SnGe2Se3 (C2/m), at a pressure of 6 GPa
functional: PBE0@PBE
remark: doubtful: the gap is so narrow that the bands may be crossed or inverted
theoretical smallest direct gap: 0.125 eV

Zn3CdMg2O6 (P3m1), under biaxial strain of +1.2% in the (11-20) plane
functional: HSE03
theoretical smallest direct gap: 2.630 eV

TcRbO4 (I4_1/a), at a pressure of 3 GPa
functional: HSE
theoretical smallest direct gap: 4.843 eV

InAlP2 (P-4m2)
functional: HSE06@PBE
theoretical smallest direct gap: 2.530 eV
experiment: In0.5Al0.5P (zincblende random alloy, F-43m): smallest direct gap 2.6 eV (film, low-temperature optical absorption)

AgAsBr4 (P2/m), at a pressure of 1 GPa
functional: PBE0@PBE
theoretical smallest direct gap: 2.742 eV

half-Heusler FeNbSb, uniaxial strain ∥ [001]: +4.5%
functional: GLLB-SC
theoretical smallest direct gap: 1.774 eV

Ga2InP3 (P3m1), at a pressure of 8 GPa
functional: HSE06@PBE
theoretical smallest direct gap: 2.100 eV

WN2 (P-6m2), +2% uniaxial deformation along [1-100], cell otherwise fixed
functional: r²SCAN
theoretical smallest direct gap: 1.544 eV

TaBiO4 (Cmmm), input structure: Cmmm, No. 65
functional: GW (G₀W₀@PBE)
theoretical smallest direct gap: 2.762 eV
experiment: TaBiO4 (P-1): band gap 3.06 eV (powder, UV-vis diffuse reflectance)

Zn2SSe (P3m1), under biaxial strain of -3.6% in the (0001) plane
functional: HSE06@PBE
theoretical smallest direct gap: 2.343 eV

orthorhombic GeS (Pnma)
functional: HSE
theoretical smallest direct gap: 1.780 eV
experiment: smallest direct gap 1.6 eV (single crystal, room-temperature absorption)

GeSb2S2Te2 (R3m), +3% biaxial strain in the (0001) plane
functional: HSE
theoretical smallest direct gap: 0.737 eV